Simulation summary

Compound & Space group & System & expt. & Functional & Remark & Result \\
\hline
scandium monocarbide (ScC) & P-62m & - & - & isotropic Eliashberg theory in r2SCAN & - & Tc (isotropic Migdal–Eliashberg) 0.3 K \\
GaHf2TaO8 & I-42m & (112) surface & - & GGA-PBEsol & - & surface energy σ 1.21 J m⁻² \\
Au₅K & P6/mmm & - & - & r2SCAN meta-GGA & - & mass per unit volume 13.26 g/cc; E_compound − E_competing phases -46 meV/atom; cohesive energy per atom 3.22 eV per atom; DOS at the Fermi level 0.21 per eV per atom \\
Bi₂Y₅O₆F₉ & Pc & - & - & HSE06 hybrid DFT & - & computed smallest direct band-gap energy Eg,dir 4.90 eV \\
Zn₂Sc₂O & Fd-3m & - & - & r2SCAN+rVV10 & - & highest ⁴⁵Sc NQR frequency 14.83 MHz \\
silicon dicarbide (SiC₂) & P4₂/mmc & (101)-oriented surface & - & r2SCAN meta-GGA & - & work function φ 4.91 eV \\
Ga2BP3N8 & R3 & (3-1-21) surface & - & r2SCAN meta-GGA & may be polar & surface energy σ 1.95 J m⁻² \\
AuCoO₂ & Pna2₁ & - & - & r2SCAN+U & - & shear modulus G 18 GPa; Young's modulus of elasticity 51 GPa \\
Ag2ZnGeTe4 & I-4 & - & - & HSE06 hybrid DFT & - & computed smallest direct band-gap energy Eg,dir 0.86 eV \\
(111)-oriented Ta₃Sb surface & Pm-3n & - & - & GGA-PBEsol & - & work function φ 3.98 eV \\
MoLaO₄ & C2/c & - & - & Boltzmann equation in r2SCAN+U & - & relative contribution of phonon coherences to the lattice thermal conductivity at 300 K (BTE, r2SCAN+U) 12.70 %; mean relative phonon linewidth at 300 K (BTE, r2SCAN+U) 3.43 % \\
KFe2SbO6 & R-3 & - & - & r2SCAN+U & - & formation energy per atom -1.73 eV per atom \\
Al₇Ba₄Ge₁₆ & P-43n & - & - & r2SCAN meta-GGA & - & formation energy per atom -0.36 eV per atom \\
WCu₂O₄ & P-1 & - & - & r2SCAN meta-GGA & - & formation energy per atom -1.49 eV per atom \\
ScBeB & P63/mmc & - & - & GGA-PBEsol & - & mass per unit volume 3.17 g/cc; E_compound − E_competing phases 140 meV/atom; DOS at the Fermi level 0.40 per eV per atom \\
Mo₇Mn₂Zn₃Mg₃ON₁₄ & P3m1 & - & - & r2SCAN meta-GGA & - & volume per atom 9.8 Å3/atom \\
LuScAl2O6 & Ibca & - & - & r2SCAN meta-GGA & - & bulk modulus 183 GPa \\
VTc & Pm-3m & - & - & GGA-PBEsol & - & bulk modulus 279 GPa \\
NbTi₃N₄ & P6₃/mmc & spin-orbit: if heavy & - & anisotropic Eliashberg theory in r2SCAN & - & anisotropic Eliashberg Tc with the r2SCAN functional (incl. SOC correction, if any) 17.6 K \\
Ti₄N₃ & Cmmm & - & - & isotropic Eliashberg theory in PBEsol & - & Tc (isotropic Migdal–Eliashberg) 0.7 K \\
MgGa2SnN4 & I-42m & - & - & full matrix elements in PBEsol, on HSE06's bands & - & mobility of electrons from a full-matrix-element calculation 1700 cm² V⁻¹ s⁻¹ \\
MoTe3O9 & P21 & - & - & r2SCAN+rVV10 & - & mass per unit volume 5.52 g/cc; E_compound − E_competing phases 46 meV/atom; cohesive energy per atom 4.37 eV per atom \\
ordered W₀.₅Mo₀.₅S₂ & P-6m2 & - & - & HSE06+D3 & - & formation energy per atom -0.93 eV per atom \\
AlB2-type niobium diboride & P6/mmm & - & electron–phonon coupling constant = 0.36 (polycrystal, by McMillan's formula, McMillan formula from calorimetric Tc and Debye temperature) & linear response in PBEsol & - & electron-phonon coupling constant λ 0.69 \\
NiGe₂SiO₇ & P1 & - & - & r2SCAN+U & the magnetic order is undecided & site magnetic moment (max.) 1.71 μB; saturation magnetization 0.00 T; E(lowest non-FM order) − E(FM) 0.0 meV per magnetic atom \\
ScAgBa₂O₄ & P4/mmm & - & - & r2SCAN meta-GGA & - & volume per atom 17.9 Å3/atom \\
Ta₄CuTe₄ & Pbam & - & - & rev-vdW-DF2 & - & magnetization M 0.00 μ_B/atom \\
(10-14)-oriented GaGeSiP surface & R3m & - & - & r2SCAN meta-GGA & may be polar & surface energy σ 1.20 J m⁻² \\
anti-La2O3-type magnesium nitride & - & - & - & r2SCAN meta-GGA & - & bulk modulus 119 GPa \\
Ca4Tm2Pb2CO & P4/mmm & (001) surface & - & r2SCAN meta-GGA & - & surface energy σ 0.90 J m⁻² \\
BaLaInSe4 & P21 & - & - & r2SCAN+rVV10 & - & magnetization M 0.00 μ_B/atom \\
Mo₂WSb₄AsTe₂ & I4/mmm & - & - & r2SCAN+rVV10 & - & magnetization M 0.00 μ_B/atom \\